DFT results

- NaTl in Fd-3m, +2% biaxial strain in the (110) plane: PBE density of states within about 0.2 eV of the Fermi level 0.442 states/eV per atom, mean Fermi velocity 6.429 10⁵ m/s, energy relative to the unstrained cell 2.469 meV/atom, mean in-plane stress, positive in tension 0.648 GPa
- rhombohedral lanthanum aluminum oxide in R-3c, +1.5% strain applied along the [11-20] axis: MACE-MPA-0 (machine-learned potential) lowest optical phonon at the zone centre (negative if imaginary) 37.05 cm⁻¹
- AgCu in P4/mmm, +3% uniaxial strain along [001], other dimensions held: r2SCAN (remark: doubtful: the k-mesh, or the interpolation on it, may be too coarse) energy relative to the unstrained cell 5.645 meV/atom, uniaxial stress, positive in tension 4.267 GPa
- Al4PAs3 in Pmm2: r²SCAN+D3(BJ) mean electron mass 0.30 m_e
- paraelectric LN in R-3c: LDA (remark: doubtful: it includes the strain energy of another functional's geometry) energy of formation -2.88 eV/atom; vs measured: LiNbO3 (R3c): formation enthalpy = -1338 kJ/mol
- In2GaAlO6 in Cm: MACE-MPA-0 (machine-learned potential) volume 12.0 Å³/atom
- Ti2NbCo4Al5 in Pm, -2.25% biaxial strain in the (100) plane, other dimensions held: PBE density of states within about 0.4 eV of the Fermi level 0.750 states/eV per atom
- ZrSnSe4 in Cmmm, 6 GPa: r2SCAN volume 25.0 Å³/atom
- 4H-Ge in P63/mmc, +5.4% shear strain between [1-100] and [11-20]: RPBE energy relative to the unstrained cell 9.918 meV/atom, shear stress 2.341 GPa
- wurtzite GaP in P63mc: r2SCAN hole mass (harmonic mean over directions) 0.275 m_e, shear modulus (Hill average) 55.32 GPa, Young's modulus (Hill average) 137.8 GPa, elastic constant C11 170.9 GPa, elastic constant C12 57.85 GPa; vs measured: GaP (F-43m): shear modulus = 56 GPa (polycrystal, 298 K), Young's modulus = 139 GPa (polycrystal, 298 K); GaP (phase not stated): hole mass = 0.6 m_e (4 K)
- MgZn2SSe2 in P3m1: r2SCAN volume 22.8 Å³/atom
- Ti2CSi in Pmmn: vdW-DF (remark: doubtful: it includes the strain energy of another functional's geometry) energy of formation -0.59 eV/atom
- LaFe4P12 in Im-3, +1.5% biaxial strain in the (001) plane: LDA volume 13.8 Å³/atom; vs measured: unstrained LaFe4P12 (Im-3): volume = 14.13 Å³/atom (diffraction)
- W3MoS2Se6 in P3m1, biaxially strained by +1.6% in the (0001) plane, cell otherwise fixed: GLLB-SC hole mass (harmonic mean over directions) 1.064 m_e
- PtPdSi2 in P21/m: LDA density of states within about 0.4 eV of the Fermi level 0.246 states/eV per atom
- PdNi2 in Immm, biaxial ε∥ = -1%, (010) plane: PBEsol volume 11.8 Å³/atom